In experiments on KLuS2 (R-3m), a = 3.947, c = 21.79 Å (α-NaFeO2 type, X-ray diffraction). We ran GGA-PBE on KLuS2 (R-3m, #166) and found that its volumetric mass density is 4.588 g/cm³, its average nearest-neighbour interatomic distance is 2.839 angstrom, its lattice parameter a is 3.976 angstrom, its unit cell dimension c is 22.07 angstrom and its mean bond length between the K site and its 6 nearest neighbours is 3.190 angstrom.
When AlCoO3 (Pm-3m, #221) is calculated with LDA (remark: doubtful: it includes the strain energy of another functional's geometry), the ΔEf is -1.24 eV atom⁻¹.
When YScN2 (Fd-3m, #227) is calculated with GGA-PBEsol, the E − E(P4/mmm ordering) is -35.81 meV per atom.
When Pd5Al3 (Pbam, #55) (-1.5% isotropic strain within the (010) plane) is calculated with GGA-PBE, the mean density of states in a window of roughly ±0.4 eV centred on EF is 0.293 states/eV per atom.
We ran PET-MAD-S 1.6 (machine-learned potential) on HfNbO4 (Pmn2_1, #31) (at p = 2 GPa) and found that its mean atomic volume is 12.1 Å3/atom.
When MgSO (R3) is calculated with RPBE, the calculated band gap is 2.19 eV.
When WSnS2Te2 (Imm2, #44) (-0.5% isotropic strain within the (100) plane) is calculated with GGA-PBE, the mean density of states in a window of roughly ±0.4 eV centred on EF is 0.440 states/eV per atom.
When L12 ScGa3 is calculated with r²SCAN (remark: without LO-TO splitting), the top zone-centre optical mode is 254 1/cm.
We ran GGA-PBE on CaGaSnH (P3m1) and found that its calculated band gap is 0.21 eV.
When Pb2HfTiO6 (Fm-3m, #225) is calculated with MACE-MPA-0 (machine-learned potential) (remark: without LO-TO splitting), the top zone-centre optical mode is 787 1/cm.
When Sc3AlN4 (Pmmm, #47) is calculated with r²SCAN, the ΘD (elastic) is 937.4 K.
We ran HSE06 on Sn4S7Te (R3m) (+2% biaxial strain in the (0001) plane, other dimensions held) and found that its calculated band gap is 1.04 eV.
When Sr2HfSnS6 (P-3m1, #164) is calculated with HSE06, the calculated band gap is 1.48 eV.
We ran LDA on Mg2BiBr (R3m) (remark: doubtful) and found that its elastic stiffness c11 is 46.35 GPa, its elastic stiffness c12 is 36.84 GPa, its elastic stiffness c13 is 13.09 GPa, its elastic stiffness c33 is 11.44 GPa and its elastic stiffness c44 is 7.73 GPa.
When AuCdSn2 (P-3m1, #164) (-3% isotropic strain within the (10-10) plane) is calculated with PET-OMat-S (machine-learned potential), the mean atomic volume is 26.0 Å3/atom.
We ran SevenNet-0 (machine-learned potential) on LuFe2Pb2 (I4/mmm) (remark: doubtful: it relaxed to a cell whose proportions differ from the given one's by over 8%) and found that its elastic stiffness c44 is 40.83 GPa.
When a two-dimensional (2D) nanosheet of GeTe is calculated with GLLB-SC, the calculated band gap is 1.01 eV.
When MgWO4 (P2/c) is measured, the band gap is 4.06 eV (wolframite, direct, optical absorption). When monoclinic MgWO4 is calculated with PBE0@PBE, the calculated Eg (direct) is 5.921 eV.
Measurements on unstrained PbTe (Fm-3m) find a band gap of 0.29 eV (bulk). We ran GLLB-SC on rock-salt PbTe (Fm-3m, #225) (-1.5% isotropic strain within the (110) plane) and found that its calculated band gap is 1.29 eV.
When InCu7O4 (P2/m, #10) (at p = 2 GPa) is calculated with GGA-PBEsol, the mean atomic volume is 13.5 Å3/atom.
We ran r²SCAN on a two-dimensional (2D) nanosheet of GeSb2Se2Te2 and found that its ionization potential is 4.95 eV.
Experiment gives Sr4Fe4O11 (Cmmm) a = 7.702, b = 10.974, c = 5.473 Å (diffraction, on the paper's own axes). When Sr4Fe4O11 (Cmmm, #65) (-2% uniaxial deformation along [001]) is calculated with r²SCAN, the lattice parameter a is 7.713 angstrom, the b lattice parameter is 11.02 angstrom, the unit cell dimension c is 5.358 angstrom, the volumetric mass density is 5.470 g/cm³, the average nearest-neighbour interatomic distance is 2.036 angstrom and the shortest Sr nearest-neighbour distance is 2.530 angstrom.
When Hf3Ru3As2P (P-6, #174) is calculated with GGA-PBEsol, the ΔEf is -0.93 eV atom⁻¹.
We ran GGA-PBE on CrMoN2 (P3m1, #156) (remark: doubtful) and found that its ΔEf is -0.44 eV atom⁻¹.
We ran GGA-PBEsol on CoNi2Cu3Sn2 (Pm, #6) (+3% uniaxial deformation along [100]) and found that its largest Co–ligand distance in the first coordination shell is 2.916 angstrom and its average transverse strain is -0.975 %.
When InI (Cmcm, #63) is calculated with GGA-PBE, the VRH shear modulus G is 6.79 GPa and the Hill-averaged Young's modulus is 16.87 GPa.
We ran GGA-PBE on spinel Y2CdSe4 (Fd-3m, #227) (remark: doubtful: it includes the strain energy of another functional's geometry) and found that its ΔEf is -1.54 eV atom⁻¹.
We ran SevenNet-l3i5 (machine-learned potential) on GeSi2O6 (C2, #5) and found that its mean atomic volume is 13.6 Å3/atom.
We ran LDA+U on BaPbTiO4 (I4mm, #107) and found that its hole effective mass (harmonic mean over directions) is 0.699 mₑ.
We ran optB86b-vdW on SnVS4 (P-3m1, #164) and found that its mean density of states in a window of roughly ±0.4 eV centred on EF is 0.420 states/eV per atom, its near-EF spin polarization is -20.60 % and its maximum local spin moment is 0.574 μ_B.
We ran GGA-PBE on a two-dimensional (2D) nanosheet of CaSnO2 (in-plane εxx = εyy = -0.8%) and found that its ionization potential is 3.81 eV.
We ran PBE+D3(BJ) on Ta3NbS8 (Pmm2, #25) and found that its largest Ta–ligand distance in the first coordination shell is 2.474 angstrom.